Calculated properties

According to DFT (PBEsol), LaNiRuSi2 (space group I-4m2) (on the lattice of LaNiRuGe2) has a phonon-limited resistivity at 300 K of 23.9 μΩ cm.
At the DFT (PBEsol) level, GaNi6Nb (space group P-6m2, #187) shows a phonon-limited resistivity at 300 K of 45.1 μΩ cm.
At the rev-vdW-DF2 level, wolframite indium orthoniobate shows a volume of 12.4 Å³ per atom. As measured, InNbO4 (P2/c) has a volume of 11.96 Å³/atom (diffraction).
At the EAM (force field) level, Ta10MoW (space group C2/m) (+0.75% biaxial strain in the (001) plane) shows a lowest optical phonon at the zone centre (negative if imaginary) of 72.25 cm⁻¹.
According to PET-OMat-S+D3(BJ) (machine-learned potential), InSc2N3 (space group I4/mmm, #139) (external pressure of 5 GPa) has a mean lattice thermal conductivity at 300 K of 19.98 W/(m K), a lattice thermal conductivity across the c axis at 300 K of 23.18 W/(m K) and a mean lattice thermal conductivity at 300 K with a single isotope of each element of 20.01 W/(m K).
According to PET-OMat-S (machine-learned potential), Ga2Ag2S3Te (space group C2, #5) has a shear modulus (Hill average) of 14.50 GPa, a Young's modulus (Hill average) of 39.78 GPa, a Poisson's ratio (Hill average) of 0.371, a longitudinal speed of sound in a polycrystal of 3.782 km/s, a transverse speed of sound in a polycrystal of 1.711 km/s and an elastic Debye temperature of 198.4 K.
According to r2SCAN meta-GGA, Sc4Se5S (space group Fdd2, #43) (remark: doubtful) has a mean electronic relative permittivity of 8.220 and a long-wavelength refractive index (mean over directions) of 2.867.
According to r2SCAN meta-GGA, TlRb2NaF6 (space group R-3, #148) has a static dielectric constant of 8.6.